GdRu4Sn6 (I-42m): calculated and measured properties

Lattice constant a
- measured: 6.852 Å (X-ray diffraction)
- calculated, PBEsol: 6.83 Å
- calculated, PBE+U: 6.921 Å

Lattice constant c
- measured: 9.776 Å (X-ray diffraction)
- calculated, PBEsol: 9.765 Å
- calculated, PBE+U: 9.895 Å